First-principles data

Calculations on a neutral native germanium interstitial (Ge_i) in GeBi4Te7 (P-3m1) (periodic cell with 36 atoms) with DFT-LDA yield a total spin magnetic moment of the cell of 0.001 μ_B and a max. atomic spin moment ms of 0.000 μ_B. With DFT (PBE), we obtain for the (100) surface of GeSc2Se2Te2 (Imm2) (5.6 Å film) a calculated bandgap of 0.59 eV. With DFT (PBEsol), we obtain for the (111) face of Pt3Al (Pm-3m) (thickness t = 8.9 Å) a surface energy γ of 1.98 J/m². Calculations on ordered Ta0.5Nb0.5V2N3 (Amm2) with r2SCAN+rVV10 (remark: doubtful: it includes the strain energy of another functional's geometry) yield an energy of mixing ΔE_mix (reference states: TaNb5N6 and TaV5N6, both in space group P-62m) of 18.41 meV per atom. In the lab, C (Fmmm) shows a volume of 8.74 Å³/atom (diffraction). With rVV10, we obtain for C (Fmmm) an average volume per atom of 9.0 Å3/atom. Calculations on a free-standing 2D crystal of ordered Sn0.75Ge0.25Se2 (P2/m) (number of layers: 2) with HSE06@PBE yield a calculated direct gap Eg,dir of 1.106 eV. Calculations on a free-standing 2D crystal of Ti2Te2P with DFT (PBEsol) yield a unit-cell parameter a of 3.580 Å, a lattice constant b of 6.203 Å, a mean NN distance of 2.572 Å, a thickness between the outermost atoms of 6.279 Å and an average bond length from Ti to its 6 closest atoms of 2.604 Å. Calculations on the (11-20) face of ordered Sr0.5Ca0.5F2 (R-3m) (thickness t = 5.9 Å) with HSE06@PBE yield an ionization energy of 8.15 eV. Calculations on HfSn2S5Se (Cm) with rev-vdW-DF2 yield an effective mass of electrons of 0.60 mₑ. With DFT (PBEsol), we obtain for a platinum-for-cobalt substitution (Pt_Co) (next to 2 Co, 4 Fe and 6 Ni) in Fe2Co3Ni3 (Pmmm) (dopant: Pt, 8.33%) a unit-cell parameter a of 3.505 Å, a lattice constant b of 3.519 Å, a length of lattice vector c of 6.982 Å, a ⟨dNN⟩ (dopant site, 12-fold coordination) of 2.531 Å and a relative change in mean atomic volume of 1.599 %. Calculations on GaAlNP (R3m) with PET-MAD-S 1.6 (machine-learned potential) yield a min. optical phonon freq. at Γ (imag. as negative) of 120.9 cm-1. With r2SCAN meta-GGA, we obtain for the (11-20) face of La2ScAlO6 (R-3) (thickness t = 5.6 Å) (remark: doubtful: it includes the strain energy of another functional's geometry) a surface energy γ of 1.20 J/m². With HSE06 hybrid DFT, we obtain for the (11-20) surface of Al3PAs2 (P3m1) (4.0 Å film) a calculated direct gap Eg,dir of 2.953 eV. Calculations on a neutral vacancy on the hafnium sublattice (V_Hf) in anatase HfO2 (periodic cell with 30 atoms) with r2SCAN meta-GGA yield a total spin magnetic moment of the cell of 4 μ_B and a max. atomic spin moment ms of 0.625 μ_B. Calculations on Li5PCl2 (P2/m) with MACE-MPA-0 (machine-learned potential) yield a formation enthalpy of -1.25 eV per atom. Calculations on a free-standing 2D crystal of SnPtS2Se2 (C2/m) (number of layers: 2) with DFT-LDA yield an electron affinity (EA) of 5.23 eV.